{"compound": "Lu2CTe", "space_group": "P-3m1", "method": "r2SCAN+rVV10", "calculated energy gap [eV]": 0.00}
{"compound": "ordered BaHf0.5Zr0.5O3", "space_group": "Fm-3m", "method": "DFT-HSE06", "average volume per atom [Å^3/atom]": 14.7}
{"compound": "LaNiCu3Zn", "space_group": "P-6m2", "method": "DFT-r2SCAN", "calculated energy gap [eV]": 0.00}
{"compound": "LuMn6GaGe5", "space_group": "P-6m2", "method": "DFT-r2SCAN", "formation energy [eV atom⁻¹]": -0.28}
{"compound": "MgBeSi2N4", "space_group": "Pc", "method": "DFT-r2SCAN", "high-frequency dielectric constant": 4.19, "lowest Γ-point optical vibrational wavenumber [cm^-1]": 241, "highest optical phonon frequency for q → 0 including the nonanalytic term [cm^-1]": 1070}
{"compound": "Ba2ThTiO6", "space_group": "Fm-3m", "method": "DFT-HSE06", "formation energy [eV atom⁻¹]": -3.30}
{"compound": "TlAuS3", "space_group": "C2/c", "method": "r2SCAN+rVV10", "net magnetic moment μ [μB/atom]": 0.00}
{"compound": "Lu2Sc3Pd5Bi5", "space_group": "I-4m2", "method": "DFT-HSE06", "calculated direct band gap [eV]": 0.25}
{"compound": "LuAuO2", "space_group": "R-3m", "method": "DFT-r2SCAN", "formation energy [eV atom⁻¹]": -2.42}
{"compound": "magnesium selenide", "space_group": "P6_3/mmc", "experimental value": "MgSe (zinc blende, F-43m): band gap = 4.05 eV (300 K)", "method": "r2SCAN+rVV10", "calculated direct band gap [eV]": 2.66}
{"compound": "MgBe2P2", "space_group": "P-3m1", "method": "DFT-r2SCAN", "formation energy [eV atom⁻¹]": -0.58}
{"compound": "Zr3Cd", "space_group": "P6_3/mmc", "method": "DFT-r2SCAN", "net magnetic moment μ [μB/atom]": 0.21}
{"compound": "Ta3BeB5", "space_group": "R32", "method": "DFT-r2SCAN", "net magnetic moment μ [μB/atom]": 0.00}
{"compound": "CsCl-type ScPt", "system": "spin polarization neglected", "experimental value": "ScPt (Pm-3m): volume = 17.45 Å³/atom (diffraction)", "method": "DFT-r2SCAN", "average volume per atom [Å^3/atom]": 17.7}
{"compound": "NiMnF6", "space_group": "R-3", "method": "DFT-HSE06", "calculated direct band gap [eV]": 3.74}
{"compound": "Cs2CdV2O6Cl2", "space_group": "Cm", "method": "DFT-r2SCAN", "net magnetic moment μ [μB/atom]": 0.00}
{"compound": "BaSr2F6", "space_group": "P-3m1", "method": "PBE0", "net magnetic moment μ [μB/atom]": 0.00}
{"compound": "Gd(SeO3)Cl", "space_group": "Pnma", "method": "DFT-r2SCAN", "calculated density [g/cm^3]": 4.61, "decomposition energy (negative if stable) [meV/atom]": -48, "cohesive energy of the solid [eV atom⁻¹]": 4.91}
{"compound": "strontium tetrachloroaluminate", "space_group": "C2/c", "method": "r2SCAN+rVV10", "average volume per atom [Å^3/atom]": 28.4}
{"compound": "KTlI2", "space_group": "Amm2", "method": "r2SCAN+rVV10", "calculated density [g/cm^3]": 5.27, "decomposition energy (negative if stable) [meV/atom]": 17, "cohesive energy of the solid [eV atom⁻¹]": 2.74}
{"compound": "BaZn(BO3)F", "space_group": "P-6", "experimental value": "optical gap = 5.56 eV (UV cut-off)", "method": "DFT-HSE06", "calculated energy gap [eV]": 5.44}
{"compound": "Ba2Co3O7", "space_group": "P-421m", "method": "r2SCAN+U", "average volume per atom [Å^3/atom]": 16.2}
{"compound": "Ag2SrGeS4", "space_group": "I-42m", "experimental value": "band gap = 1.73 eV (tetragonal Ag2BaGeS4 type, powder, diffuse reflectance)", "method": "DFT-HSE06", "calculated energy gap [eV]": 1.36}
{"compound": "BaCu4Ge4", "space_group": "I4/m", "system": "spin polarization neglected", "method": "DFT-r2SCAN", "average volume per atom [Å^3/atom]": 18.1}